Computed values

In1 Ni2 Pt1 Sc4 (R-3m); DFT-PBEsol; elastic modulus C33: 176.6 GPa; elastic modulus C44: 28.52 GPa; Hill-averaged Poisson ratio: 0.358; v_L (polycrystal): 4.700 km s⁻¹; v_t (polycrystal): 2.208 km s⁻¹; Debye temperature Θ_D from the average sound velocity: 285.2 K
SnHg5SeTe5 (Pm); DFT-r2SCAN; near-Fermi-level density of states (DOS, window half-width ≈ 0.4 eV): 0.303 states/eV per atom
Cl1 S1 V1 (C2/m), [010] axis strained by -2.4%, remaining dimensions unchanged; rev-vdW-DF2 (remark: doubtful: the average over energy may be far from the value at the Fermi level itself, and can even change the other way); near-Fermi-level density of states (DOS, window half-width ≈ 0.2 eV): 0.664 states/eV per atom
O6 Pb3 Se1 (R-3); DFT-PBEsol; electron effective mass: 0.49 m_e
Cl6 Cs1 Ni1 Rh1 (P-31m); rev-vdW-DF2; magnetization M: 0.19 μ_B/atom
TaMoIrRh (Pmmm), on the lattice of WMoIrRh; OFR2 (remark: doubtful); Fermi velocity averaged over the Fermi surface: 5.751 10⁵ m/s
C1 La1 Nb2 Si2 (P4/mmm); DFT-r2SCAN; volume per atom: 17.7 Å^3/atom
Pb3 Se4 Sn1 (C2/m), at 1 GPa; DFT-PBEsol; theoretical band-gap energy: 0.00 eV
Cd3 Pb1 Te4 (R3m), constrained to the PbZn3Te4 lattice; DFT-r2SCAN; electron effective mass: 0.45 m_e
Ba2 La1 O6 Ru1 (R-3); DFT-PBEsol; volume per atom: 15.3 Å^3/atom [observed: Ba2 La1 O6 Ru1 (P-1): volume 15.59 Å³/atom (diffraction)]
Co1 Ni6 Sb1 (P4/mmm), +1% equibiaxial strain in (110), other strain components zero; DFT-r2SCAN; near-Fermi-level density of states (DOS, window half-width ≈ 0.2 eV): 0.931 states/eV per atom; spin polarization near the Fermi level: -64.32 %; maximum atom-resolved spin moment: 2.098 μB; E_strain: 2.898 meV/atom; mean in-plane stress (negative in compression): 4.226 GPa
TeAsI (P21/m), +1.2% biaxial strain in the (100) plane; DFT (LDA); electron effective mass: 0.22 m_e
Al1 Y1 Zn1 (Imm2), constrained to the YZnGa lattice; DFT-PBEsol; near-Fermi-level density of states (DOS, window half-width ≈ 0.2 eV): 0.661 states/eV per atom
Ge5Si8C (R3m), -1% biaxial strain in the (0001) plane; DFT-r2SCAN; lattice strain perpendicular to the (0001) planes: 0.377 %
Ge2 Mg1 Ni1 (Cmcm); MACE-MPA-0 (machine-learned potential) (remark: without LO-TO splitting); top zone-centre optical mode: 265 cm^-1
alpha-krypton(II) fluoride; DFT (LDA) (remark: without LO-TO splitting); top zone-centre optical mode: 520 cm^-1
hexagonal zinc metatitanate, +2% (0001) biaxial strain; DFT-r2SCAN; electron effective mass: 3.11 m_e
Ag2 O4 U1 (I4/mmm); revTPSS; electron effective mass: 0.41 m_e
Mn5Co3B8 (Cm); DFT-r2SCAN; formation enthalpy: -0.36 eV per atom
Pd3NiCu2 (P4/mmm); DFT (LDA); magnetization M: 0.21 μ_B/atom
Au8 Pd3 (C2/m); DFT-r2SCAN; formation enthalpy: -0.10 eV per atom
ZnSnGePAs (P1), +1% biaxial strain in the (001) plane; DFT-HSE06; theoretical minimum direct band gap: 0.634 eV
CuZn4O5 (Immm); DFT-r2SCAN; volume per atom: 9.7 Å^3/atom
Co4 Ni3 Pd3 (P3m1), uniaxially strained by +2% along [11-20]; SevenNet-l3i5 (machine-learned potential); E_strain: 2.573 meV/atom; uniaxial stress σ (positive in tension): 3.104 GPa